Crystal  Symmetry  System  measured  Method  Remark  Result
KWN2F  P4/mmm  -  -  DFT (PBEsol)  -  DOS within ~0.2 eV of EF 0.292 states/eV per atom
Cd2Be3S4Te  No. 160  -  -  DFT (PBE)  -  DOS within ~0.2 eV of EF 0.090 states/eV per atom
GeSiCSn  No. 156  uniaxial [11-20] strain of -0.8%  -  DFT (PBE)  -  DOS within ~0.2 eV of EF 0.070 states/eV per atom; energy relative to the unstrained structure 0.664 meV/atom; σ (uniaxial, tension positive) -1.282 GPa
CoNiGeSi  No. 26  +5.4% shear deformation between [001] and [100]  -  DFT (LDA)  -  DOS within ~0.2 eV of EF 0.351 states/eV per atom; energy relative to the unstrained structure 16.65 meV/atom; tangential stress 8.200 GPa
MnFeP2O6  No. 8  -  -  PBEsol+U  doubtful  DOS within ~0.2 eV of EF 0.091 states/eV per atom; spin polarization around the Fermi energy -17.16 %
PtNi2  No. 164  -  -  DFT (PBE)  -  DOS within ~0.2 eV of EF 1.516 states/eV per atom; mean Fermi speed 2.941 10⁵ m/s; spin polarization around the Fermi energy -74.97 %; largest atomic spin magnetic moment 0.777 μB
Fe3NiB2  No. 42  uniaxial [001] strain of -1%  -  DFT (PBEsol)  -  DOS within ~0.2 eV of EF 0.750 states/eV per atom; spin polarization around the Fermi energy -19.64 %; largest atomic spin magnetic moment 1.981 μB; energy relative to the unstrained structure 0.916 meV/atom; σ (uniaxial, tension positive) -3.338 GPa
Li2ZrMoO4  No. 187  ε_biax = -1.5% in the (0001) plane  -  DFT (PBEsol)  -  DOS within ~0.2 eV of EF 0.596 states/eV per atom; energy relative to the unstrained structure 5.413 meV/atom
TiRuPtAl  No. 99  -  -  DFT (LDA)  -  DOS within ~0.2 eV of EF 0.524 states/eV per atom; mean Fermi speed 3.340 10⁵ m/s
half-Heusler NiMnSb  No. 216  -  ordered moment = 3.79 μB (for Mn, 15 K, polarized neutron scattering)  DFT (PBE)  -  DOS within ~0.2 eV of EF 0.247 states/eV per atom; mean Fermi speed 8.035 10⁵ m/s; spin polarization around the Fermi energy 96.44 %; largest atomic spin magnetic moment 3.592 μB; Voigt–Reuss–Hill shear modulus 48.98 GPa; Young's modulus (Voigt–Reuss–Hill average) 127.0 GPa
PtTe  No. 166  ε_biax = -1% in the (0001) plane  -  PBE+rVV10L  -  DOS within ~0.2 eV of EF 0.478 states/eV per atom; mean Fermi speed 8.351 10⁵ m/s
NbOS  No. 65  -  -  revTPSS  -  DOS within ~0.2 eV of EF 0.476 states/eV per atom
NiCdSn8  C222  -  -  DFT (r2SCAN)  -  DOS within ~0.2 eV of EF 0.446 states/eV per atom
SnSi3C2Ge2  Pm  at 20 GPa  -  LAK  -  DOS within ~0.2 eV of EF 0.163 states/eV per atom
SnZnTe2  No. 187  -  -  DFT (LDA)  -  DOS within ~0.2 eV of EF 0.233 states/eV per atom
InB4Ge  No. 47  with the lattice vectors of CdB4Ge  -  DFT (PBE)  -  DOS within ~0.2 eV of EF 0.282 states/eV per atom
Pb3Si  No. 115  -  -  DFT (LDA)  -  DOS within ~0.2 eV of EF 0.231 states/eV per atom; mean Fermi speed 6.619 10⁵ m/s
TiNiSi  No. 189  -  -  DFT (PBE)  -  DOS within ~0.2 eV of EF 0.629 states/eV per atom
PtNi3Si4  Pm  +1% biaxial strain in the (001) plane  -  LAK  -  DOS within ~0.2 eV of EF 0.242 states/eV per atom
Ge2InSbTe5  R3m  -  -  r2SCAN+rVV10  doubtful  DOS within ~0.2 eV of EF 0.202 states/eV per atom
AgSbF2Br2  No. 99  ε_biax = -0.5% in the (001) plane  -  PBE+D3(BJ)  -  DOS within ~0.2 eV of EF 0.091 states/eV per atom; energy relative to the unstrained structure 0.169 meV/atom; average in-plane stress (tensile positive) -0.401 GPa
CrMnO4  No. 65  -  -  DFT (LDA)  -  DOS within ~0.2 eV of EF 0.700 states/eV per atom; spin polarization around the Fermi energy -15.67 %; largest atomic spin magnetic moment 2.742 μB
KNi2Se2  No. 139  ε_biax = +0.8% in the (001) plane  -  DFT (PBE)  -  DOS within ~0.2 eV of EF 1.200 states/eV per atom; energy relative to the unstrained structure 0.489 meV/atom; average in-plane stress (tensile positive) 0.441 GPa
BaBiSe2Br  No. 107  -  -  DFT (PBEsol)  -  DOS within ~0.2 eV of EF 0.259 states/eV per atom
GaAl7  No. 65  -  -  DFT (PBEsol)  -  DOS within ~0.2 eV of EF 0.415 states/eV per atom
ZrN  No. 194  ε_biax = -3% in the (0001) plane  -  DFT (r2SCAN)  -  DOS within ~0.2 eV of EF 0.290 states/eV per atom; energy relative to the unstrained structure 42.50 meV/atom; average in-plane stress (tensile positive) -19.08 GPa
La6ZnInC2  No. 123  -  -  DFT (PBEsol)  -  DOS within ~0.2 eV of EF 1.008 states/eV per atom
AuAg3  No. 65  -  -  DFT (PBE)  -  DOS within ~0.2 eV of EF 0.269 states/eV per atom
VFe2Co  No. 123  uniaxial ε_[100] = +1.5%, ε⊥ = 0  -  DFT (LDA)  doubtful  DOS within ~0.2 eV of EF 1.078 states/eV per atom; mean Fermi speed 2.021 10⁵ m/s; spin polarization around the Fermi energy -65.99 %; largest atomic spin magnetic moment 1.707 μB
WMoGeSi3  Cm  +4.5% uniaxial strain along [100], other dimensions held  -  MS2  -  DOS within ~0.2 eV of EF 0.158 states/eV per atom
GaVSe4  No. 65  -  -  DFT (r2SCAN)  -  DOS within ~0.2 eV of EF 0.561 states/eV per atom; spin polarization around the Fermi energy 50.13 %; largest atomic spin magnetic moment 1.288 μB
Mn2SeTe  No. 99  -  -  DFT (LDA)  -  DOS within ~0.2 eV of EF 0.735 states/eV per atom; mean Fermi speed 2.569 10⁵ m/s; spin polarization around the Fermi energy 45.41 %; largest atomic spin magnetic moment 1.403 μB